DFT results

r²SCAN0 gives LuCo3 in No. 166 a m_spin(Lu) of 0.41 μB and a m_spin(Co) of 2.24 μB. rVV10 predicts that C15 LuFe2 in No. 227 has a m_spin(Lu) of 0.24 μB and a m_spin(Fe) of 1.74 μB. As measured, LuFe2 (Fd-3m) has an ordered moment of 1.67 μB (for Fe, polarized neutron scattering).